Calculated properties

Compound  Symmetry  System  experiment  Functional  Remark  Cell volume per atom [Å^3/atom]
Co2Fe5Ni3  P4/mmm, no. 123  -  -  GGA-PBE  -  11.3
BiCu3InNi3  Pm, no. 6  -  -  SevenNet-l3i5 (machine-learned potential)  doubtful: it relaxed to a cell whose proportions differ from the given one's by over 8%  14.5
AlO3Y  P3m1, no. 156  -  AlO3Y (P63/mmc): volume 12.34 Å³/atom (diffraction)  PW91  -  12.5
Cd3Ga2O8Sn  Cm, no. 8  +2% biaxial strain in the (100) plane  -  GGA-PBE  -  13.7